orthorhombic BaSc2Te4 (Pnma, no. 62)
functional: DFT-HSE06
calculated least direct gap: 1.04 eV
calculated band gap with spin-orbit coupling: 0.78 eV

Cs3PSe4 (Pnma)
functional: DFT-HSE06
calculated least direct gap: 2.95 eV

orthorhombic ScInTe3 (Cmc21, no. 36)
functional: DFT-HSE06
calculated least direct gap: 1.27 eV

orthorhombic Sr3Hf2O7 (Ccce, no. 68)
functional: DFT-HSE06
calculated least direct gap: 5.73 eV

monoclinic manganese(III) arsenate (P21/c, no. 14)
functional: r2SCAN+U
calculated least direct gap: 1.46 eV

KNaSe3 (Cmc21)
functional: DFT-HSE06
calculated least direct gap: 1.55 eV
calculated band gap with spin-orbit coupling: 1.39 eV

triclinic SbPO2F6 (P-1, no. 2)
functional: DFT-HSE06
calculated least direct gap: 6.95 eV

keutschite (AgCu2AsS4)
functional: DFT-HSE06
calculated least direct gap: 1.20 eV

orthorhombic SrMgH4 (Cmc21, no. 36)
functional: DFT-HSE06
calculated least direct gap: 4.25 eV
calculated band gap with spin-orbit coupling: 3.69 eV

orthorhombic tellurium hexafluoride
functional: DFT-HSE06
calculated least direct gap: 7.16 eV

ilmenite-type zinc metagermanate
functional: DFT-HSE06
calculated least direct gap: 4.61 eV
calculated band gap with spin-orbit coupling: 4.42 eV

monoclinic Ni2Ge3O8 (P21/c, no. 14)
functional: r2SCAN+U
calculated least direct gap: 3.02 eV

tetragonal Ag2ZnSiTe4 (I-4, no. 82)
functional: DFT-HSE06
calculated least direct gap: 1.56 eV

triclinic Zn3In2O6 (P1, no. 1)
functional: DFT-HSE06
calculated least direct gap: 2.46 eV
density: 6.23 g/cm³
energy above competing phases: 37 meV/atom
observed: Zn3In2O6 (lamellar, wurtzite-type ZnO slabs interspersed with InO3 lamella, R-3m): band gap 2.6 eV

monoclinic phosphoryl dibromide fluoride (P21/c, no. 14)
functional: HSE06+D3
calculated least direct gap: 5.65 eV
density: 3.14 g/cm³
energy above competing phases: 21 meV/atom

rhombohedral Gd3YO6 (R-3, no. 148)
functional: DFT-HSE06
calculated least direct gap: 5.52 eV
density: 7.01 g/cm³
energy above competing phases: 13 meV/atom

Cd2MnTe3 (P3m1)
functional: DFT-HSE06
calculated least direct gap: 1.94 eV
calculated band gap with spin-orbit coupling: 1.75 eV

orthorhombic Ba4B2ON4 (Cmce, no. 64)
functional: DFT-HSE06
calculated least direct gap: 4.21 eV

CaGe(BO3)2 (R-3)
functional: DFT-HSE06
calculated least direct gap: 6.94 eV
calculated band gap with spin-orbit coupling: 6.70 eV

tetragonal Cs2(N3)Cl (P4/mbm, no. 127)
functional: DFT-HSE06
calculated least direct gap: 5.17 eV

monoclinic BaSnS2 (P21/c, no. 14)
functional: DFT-HSE06
calculated least direct gap: 2.36 eV
density: 4.48 g/cm³
energy above competing phases: -21 meV/atom
observed: band gap 2.4 eV (monoclinic), density 4.6298 g/cm³ (monoclinic, X-ray density)

tetragonal MgInAlTe4 (I-4, no. 82)
functional: DFT-r2SCAN
calculated least direct gap: 2.07 eV

orthorhombic MgCrVO4 (Imma, no. 74)
functional: DFT-HSE06
calculated least direct gap: 3.00 eV
density: 4.34 g/cm³
energy above competing phases: 3 meV/atom

cubic magnesium silicide (Fm-3m, no. 225)
functional: DFT-HSE06
calculated least direct gap: 2.57 eV
observed: smallest direct gap 2.17 eV (roughly, at 77 K, by reflectivity)

tetragonal Zn2AsI (I-42d, no. 122)
functional: DFT-HSE06
calculated least direct gap: 2.24 eV

Cd2ZnS3 (Imm2)
functional: DFT-HSE06
calculated least direct gap: 2.37 eV

zinc-blende GeSi (F-43m, no. 216)
functional: DFT-HSE06
calculated least direct gap: 2.55 eV

cubic ZrIrBi (F-43m, no. 216)
functional: DFT-HSE06
calculated least direct gap: 0.91 eV

cubic Sr2AuSb (Fm-3m, no. 225)
functional: DFT-HSE06
calculated least direct gap: 1.01 eV
calculated band gap with spin-orbit coupling: 0.68 eV

cubic perovskite lithium barium fluoride
functional: DFT-HSE06
calculated least direct gap: 8.75 eV
calculated band gap with spin-orbit coupling: 8.69 eV
observed: optical gap 10.08 eV (single crystal, VUV absorption edge)

tetragonal Cu2InGaTe4 (I-4, no. 82)
functional: DFT-HSE06
calculated least direct gap: 1.22 eV
observed: Cu2InGaTe4 (alloy, I-42d): band gap 1.27 eV (film, optical absorption)

tetragonal Ca5SeS4 (I4/mmm, no. 139)
functional: DFT-HSE06
calculated least direct gap: 3.31 eV